Calculated properties

## LaCO (C2/m, no. 12)
Boltzmann equation in r²SCAN results
mean relative spectral width of the phonon modes at 300 K from Boltzmann transport theory at the r²SCAN level: 20.53 %

## SmZnSn (P63/mmc, no. 194)
r²SCAN results
elastic shear modulus: 49 GPa
modulus of elasticity: 120 GPa

## TlAgCdTe3 (Cm)
Boltzmann equation in r²SCAN+rVV10 results
fraction of the phonon thermal conductivity carried by interband tunneling at 300 K (r2SCAN BTE): 5.43 %
mean relative spectral width of the phonon modes at 300 K from Boltzmann transport theory at the r²SCAN level: 4.40 %

## Y4ZnGa3 (Im-3m, no. 229)
r²SCAN results
volume per atom: 22.6 Å³/atom

## CoPt2Al4 (R-3m, no. 166)
r²SCAN, from the optical spectrum results
ωp,intra: 4.06 eV

## yttrium gallium garnet (Y3Ga5O12)
r²SCAN results
r2SCAN full-QHA average linear CTE at 300 K: 7.4 ppm/°C
fraction of the positive contribution to thermal expansion canceled by modes with negative Grüneisen parameters at 300 K (r2SCAN): 0.00 %
experiment: linear thermal expansion coefficient = 4.5 10⁻⁶/K (garnet, single crystal, approximate literature average)

## BaCdBi2 (I4/mmm, no. 139)
r²SCAN+rVV10 results
volume per atom: 33.4 Å³/atom

## Bi2Se3 (Pnma, no. 62)
r²SCAN results
e-ph coupling parameter for 0.05 excess electrons per atom using the r²SCAN functional: 0.77
r2SCAN logarithmically averaged phonon energy ħω_log with 0.05 added electrons per atom: 7.4 meV
superconducting critical temperature Tc at an electron doping of 0.05 per atom (anisotropic theory, r2SCAN): 3.6 K
Tc at 0.05 e/atom electron doping (r2SCAN): 3.5 K

## TaFeB (P-62m, no. 189)
r²SCAN results
current spin polarization P (majority minus minority): -4 %
minimum plasma energy ħω_p over all directions: 1.79 eV
largest principal value of the plasma frequency tensor: 3.14 eV
ρ0λ: 24.8 10⁻¹⁶ Ω m²
ρλ along the best axis: 14.9 10⁻¹⁶ Ω m²
resistivity × electron MFP, worst axis: 37.3 10⁻¹⁶ Ω m²

## CaCo2As2 (I4/mmm, no. 139), (103) surface plane
r²SCAN results
surface energy σ: 0.80 J m⁻²

## orthorhombic Ba2In2O5
HSE06 with spin-orbit coupling where it matters, at 300 K results
m*_DOS,e (HSE06): 0.29 m₀

## β-GaTe
r²SCAN+rVV10 results
κph,a (300 K, r2SCAN BTE): 17.81 W/m·K
component of the lattice thermal conductivity tensor along b at 300 K (DFT-r2SCAN, BTE): 17.81 W/m·K
c-axis κ_lat at 300 K from first-principles Boltzmann transport (r²SCAN): 1.73 W/m·K
r2SCAN BTE mean free path Λ50 at 50% thermal conductivity accumulation at 300 K: 130.0 nm
direction-averaged phonon thermal conductivity of the isotopically pure crystal at 300 K from the Boltzmann transport equation with r2SCAN: 13.10 W/m·K
relative weight of four-phonon processes in the scattering of heat-conducting phonons at 300 K (r2SCAN Boltzmann transport): 13.4 %
experiment: GaTe (C2/m): thermal conductivity = 8 W/(m K) (single crystal, 300 K, laser flash)

## HgAs2O6 (P-31m, no. 162)
r²SCAN results
ΔHf: -1.14 eV per atom

## CaPb2O3 (Pnma)
perturbation theory (r²SCAN) results
electronic relative permittivity εel provided to AMSET: 5.1

## Cu4TiTe4 (I-42m, no. 121)
r²SCAN results
volumetric mass density: 6.31 g/cc
E_hull (compound itself excluded from the hull): 0 meV/atom
cohesive energy: 3.61 eV per atom

## RaMn2P2 (I4/mmm, no. 139)
Boltzmann equation in r²SCAN results
fraction of the phonon thermal conductivity carried by interband tunneling at 300 K (r2SCAN BTE): 1.08 %
mean relative spectral width of the phonon modes at 300 K from Boltzmann transport theory at the r²SCAN level: 1.01 %

## TiZn4 (Imma, no. 74)
r²SCAN results
ΔHf: -0.17 eV per atom

## InAlSeS2 (Cmc21)
HSE06 results
volume per atom: 25.5 Å³/atom

## CuCd2AlS4 (Cm, no. 8), (010) surface plane
r²SCAN results
surface energy σ: 0.37 J m⁻²

## Y2CdPb3 (Cmmm, no. 65), (131) surface plane
r²SCAN results
surface energy σ: 0.67 J m⁻²

## LiSb4Se7 (P-3m1, no. 164)
r²SCAN, intrinsic part, bands filled at 300 K results
r2SCAN spin Hall conductivity with spin polarization parallel to the spin current: 5 ħ/e S/cm
spin Hall conductivity (r2SCAN): 46 ħ/e S/cm

## Co8Pt3 (C2/m), (113) surface
r²SCAN results
workfunction: 5.07 eV

## Co2Mn3O8 (Pmn21, no. 31), gap: HSE06, wavelength: 589, thickness: 500
r²SCAN+U with independent particles and HSE06's gap, at 589 nm results
index of refraction at λ = 589 nm (if hν is below the direct bandgap): 2.78
refractive-index anisotropy Δn at 589 nm (when below the direct energy gap): 0.260

## Na4TiO4 (P-1, no. 2)
HSE06 results
high-frequency dielectric constant: 2.58
lowest optical phonon frequency at Γ: 102 cm⁻¹
highest zone-centre phonon wavenumber with the longitudinal-optical (LO) correction: 825 cm⁻¹